How well do first-principles methods describe LuPd2Si2 (I4/mmm)?

Band gap
- measured: 0 eV (a metal, no gap)
- calculated, MS2: 0.00 eV
- calculated, r2SCAN: 0.00 eV
- calculated, PBEsol: 0.00 eV
- calculated, WC: 0.00 eV
- calculated, LDA: 0.00 eV
- calculated, rSCAN: 0.00 eV
- calculated, SCAN: 0.00 eV
- calculated, HSE06: 0.00 eV
- calculated, PBEsol+SOC: 0.00 eV
- calculated, OFR2: 0.00 eV